DFT results

crystal; space group; system; method; remark; result; measured
rhombohedral GaAlNP; R3m; (11-20) facet, 10.3 Å film; DFT-PBEsol; -; "average nearest-neighbor distance 1.942 Å; slab thickness between the outermost nuclei 9.418 Å; shortest interatomic distance 1.723 Å"; -
beta-Ge3N4; -; Bi substituting for Ge, 1 in 12; DFT-r2SCAN; doubtful; calculated widest gap in the density of states around EF 0.829 eV; -
trigonal CdHgSSe; P3m1; (11-20) facet, 4.3 Å film; DFT-PBE; -; calculated minimum direct energy gap 1.799 eV; -
rhombohedral Cd3In; R-3m; -; DFT-PBEsol; doubtful: it relaxed to a cell whose proportions differ from the given one's by over 8%; "N(E) within ~0.2 eV of EF 0.366 states/eV per atom; ⟨vF⟩ 10.79 10⁵ m/s; Voigt–Reuss–Hill shear modulus 13.08 GPa; Young's modulus E in the Hill approximation 36.52 GPa; elastic constant C11 76.50 GPa; elastic constant C12 45.77 GPa"; -
GeBiSbTe4; C2/m; sheet, 2 layers; optB86b-vdW; -; ionization potential (IP) 4.85 eV; -
monoclinic In3NPAs; Cm; (010) facet, 4.0 Å film; DFT-PBE; -; ionization potential (IP) 5.29 eV; -
monoclinic Sc4InN5; C2/m; neutral Sc vacancy defect (site 1 of 2), 30-atom cell; DFT-PBE; doubtful; "net spin magnetization integrated over the cell 0.164 μB; largest on-site spin moment 0.021 μB"; -
monoclinic BiSbSeTe2; C2/m; two-dimensional crystal, 2 layers; MACE-MPA-0+D3(BJ) (machine-learned potential); -; energy of cleavage 0.43 J/m²; -
trigonal Cs2HfTiBr6; P-3m1; -; DFT (LDA); doubtful: it includes the strain energy of another functional's geometry; formation energy -1.67 eV/atom; -
stannite CuZn2GaS4; -; Al substituting for Zn, 1 in 8; DFT-r2SCAN; -; substitution energy 1.18 eV; -
trigonal In2GaPAs2; P3m1; (11-20) facet, 6.3 Å film; DFT-PBE; -; ionization potential (IP) 5.08 eV; -
Sr2HfRuO6; I4/m; (100) surface, 11.4 Å film; DFT-HSE06; doubtful: differences from other cells or methods may come from unequal k-meshes, smearings or other settings; largest on-site spin moment 1.188 μB; -
orthorhombic BaSnZr2O6; Pmm2; -; DFT-PBE; -; volume 15.1 A^3/atom; -
orthorhombic SnSiO4; Pmn21; (100) facet, 5.9 Å film; HSE06@PBE; -; electron affinity 5.79 eV; -
InGa3Se4; -; sheet; PBE+D3(BJ); doubtful: it includes the strain energy of another functional's geometry; formation energy -0.47 eV/atom; -
Pd; Fm-3m; neutral Pd interstitial, 27-atom cell, from the pure elements; SevenNet-0 (machine-learned potential); -; defect formation enthalpy ΔHf 4.12 eV; -
blue gold (AuIn2); -; (110) facet, 6.9 Å film; PET-OMAD-S (machine-learned potential); -; surface energy per unit area 0.69 J/m²; -
monoclinic InGaAl2O6; Cm; -; SevenNet-0 (machine-learned potential); -; "Voigt–Reuss–Hill shear modulus 57.53 GPa; Young's modulus E in the Hill approximation 152.8 GPa; highest phonon frequency at q = 0 for the cell used in the calculation 726.4 cm⁻¹; ΔH_mix relative to GaAlO3 (Cm) and InAlO3 (Cm) -30.12 meV atom⁻¹; νH 0.328; longitudinal sound velocity vl (polycrystalline) 6.721 km s⁻¹"; -
CsRbCd2Br6; Fm-3m; -; PBE+D3(BJ); -; formation energy -1.43 eV/atom; -
Ge2SSe; Pmc21; sheet, 1 layer; DFT (LDA); -; calculated band gap 1.19 eV; bulk Ge2SSe (alloy, Pnma): band gap = 1.28 eV (optical absorption)
rhombohedral PbSnSeTe; R3m; (11-20) facet, 8.8 Å film; DFT-PBE; -; ionization potential (IP) 4.54 eV; -
hexagonal InAlO3; P63/mmc; P substituting for O (4-fold site), 1 in 18; DFT-r2SCAN; -; "lattice parameter along the a axis 3.269 Å; c-axis length 12.38 Å; average distance from the dopant atom to the nearest neighboring atom 2.238 Å; volume change per atom 5.173 %"; -
ε-GaTe; -; two-dimensional crystal, 1 layer; DFT (LDA); -; ionization potential (IP) 5.53 eV; GaTe (C2/m): ionisation energy = 4.95 eV
hexagonal BaAlSi; P-6m2; (11-20) facet, 4.3 Å film; SCAN; doubtful; N(E) within ~0.2 eV of EF 1.176 states/eV per atom; -
cubic Ag4Br3Cl; Pm-3m; -; PET-OMAD-S (machine-learned potential); -; K0 51 GPa; -
trigonal LiCaP; P31m; neutral P vacancy defect (next to 3 Ca and 6 Li), 27-atom cell; DFT-HSE06; doubtful: the run may have ended in a false, metastable or unconverged electronic or spin state; "calculated widest gap in the density of states around EF 1.168 eV; net spin magnetization integrated over the cell 0.265 μB; largest on-site spin moment 0.011 μB"; -
Cu; Fm-3m; -; DFT-PBE; -; "lattice parameter along the a axis 3.641 Å; crystal density 8.747 g/cm^3; average nearest-neighbor distance 2.574 Å; shortest interatomic distance 2.574 Å"; a = 3.61 Å (fcc, 298 K), density = 8900 kg/m³ (300 K)
hexagonal Sc2O2S; P63/mmc; neutral Sc vacancy defect, 30-atom cell; DFT-HSE06; doubtful: the moment doesn't fit the electron count, so bands are partly filled on this k-mesh; "calculated widest gap in the density of states around EF 3.116 eV; calculated HOMO-LUMO energy gap ΔEHL 0.000 eV; net spin magnetization integrated over the cell 0.771 μB; largest on-site spin moment 0.138 μB"; -
bct Sn; I4/mmm; (110) facet, 10.0 Å film; DFT-PBEsol; doubtful: it includes the strain energy of another functional's geometry; surface energy per unit area 0.47 J/m²; Sn (phase not stated): mean surface energy = 0.685 J/m² (at high temperature, zero creep)
hexagonal Ir2GaPb; P-6m2; (11-20) facet, 5.9 Å film; PET-OMat-S (machine-learned potential); -; surface energy per unit area 1.10 J/m²; -
B1 HfN; -; -; DFT-PBEsol; -; N(E) within ~0.4 eV of EF 0.315 states/eV per atom; -
ScAl3N4; Pm-3m; neutral H interstitial, 32-atom cell; DFT-r2SCAN; -; largest displacement of a host atom 0.220 Å; -